Simulation summary

We ran PET-MAD-S 1.6 (machine-learned potential) on trigonal ordered Cd0.5Zn0.5O [P3m1, No. 156] ((0001) plane strained biaxially by +4.5%) and found that its atomic volume is 14.4 Å3/atom.
When orthorhombic TaMo3C4 [Cmmm, No. 65] is calculated with PET-OMAD-S (machine-learned potential), the atomic volume is 10.4 Å3/atom.
We ran DFT-PBE on BiRuFe2O6 [R3] and found that its atomic volume is 11.9 Å3/atom.
We ran PET-MAD-S 1.6+D3(BJ) (machine-learned potential) on wurtzite BP and found that its atomic volume is 11.6 Å3/atom. Measurements on BP (F-43m) find a volume of 11.68 Å³/atom (diffraction).
When monoclinic ordered Hf0.5Zr0.5V2N3 [C2/m, No. 12] is calculated with PW91, the atomic volume is 10.1 Å3/atom.
We ran DFT-PBEsol on trigonal Ru2Ir5Co5 [P3m1, No. 156] ((10-10) plane strained biaxially by +3%) and found that its atomic volume is 13.1 Å3/atom.
When cubic ordered ZnSe0.25S0.75 [P-43m, No. 215] is calculated with r2SCAN+rVV10, the atomic volume is 20.1 Å3/atom.
We ran PET-MAD-S 1.6 (machine-learned potential) on rhombohedral ScGaP2 [R-3m, No. 166] and found that its atomic volume is 18.0 Å3/atom.